First-principles data

Compound  Symmetry  System  Method  Remark  Result  measured
Cd2SSe  C2/m  +1.5% biaxial strain in the (100) plane  WC  -  volume 21.2 Å³ per atom  -
MgSc2GeO6  P21/c  at 5 GPa  PBEsol  -  static dielectric constant 20.0  -
TaInS2  P-6m2  -  PBE  -  density of states within about 0.2 eV of the Fermi level 0.365 states/eV per atom; mean Fermi velocity 5.132 10⁵ m/s; Drude plasma energy (mean over directions) 3.716 eV; Drude plasma energy (in the basal plane) 4.055 eV; Drude plasma energy (along c) 2.925 eV; resistivity times mean free path, ρλ (mean over directions) 21.48 10⁻¹⁶ Ω m²  -
In2Sn  Fm-3m  -  PBEsol  without LO-TO splitting  highest zone-center phonon frequency 107 cm⁻¹  -
BiAsSe2  P3m1  -  PBE+D3(BJ)  -  volume 25.5 Å³ per atom  -
Ge2CO6  C222  -  AM05  -  formation energy -1.22 eV per atom  -
NaI  Fm-3m  -  PBEsol  -  volume 32.9 Å³ per atom  volume 33.90 Å³/atom (diffraction)
Zn2SSe  P3m1  -1.5% (0001) biaxial strain  PBE  -  calculated smallest direct gap 1.382 eV  -
tetragonal trizinc diphosphide  -  -  PBE  -  lattice constant a 8.121 Å; lattice constant c 11.43 Å; density 4.547 g/cm³; mean distance to the nearest neighbour 2.365 Å  a = 8.1, c = 11.45 Å (tetragonal), density 4.55 g/cm³ (tetragonal D5_9 type)
FeGa3  P42/mnm  +1.2% biaxial strain in the (001) plane  LDA  -  calculated band gap 0.41 eV  -
InGaS2  P-6m2  +3% uniaxial strain along [0001], other dimensions held  PBE+D3(BJ)  without LO-TO splitting  highest zone-center phonon frequency 332 cm⁻¹  -
HgZn3S2Se2  Cm  +0.75% strain applied along the [100] axis  HSE06@PBE  -  calculated smallest direct gap 1.366 eV  -
Li2FeNi3O8  R-3m  +3% strain applied along the [0001] axis  PBEsol  doubtful  volume 9.2 Å³ per atom  -
Sn2C3Si3  Cm  -  PBEsol  -  formation energy 0.48 eV per atom  -
HfO2  Pca21  +2.4% uniaxial strain along [100]  PBEsol  -  volume 11.2 Å³ per atom  unstrained HfO2 (P21/c): volume 11.53 Å³/atom (diffraction)
CoFe  Pmm2  -2% (001) biaxial strain  PBEsol  -  net magnetic moment 2.10 μB per atom  unstrained CoFe (ordered CsCl type, Pm-3m): saturation moment per atom 2.5 μB (298 K, atomically ordered, approximate value)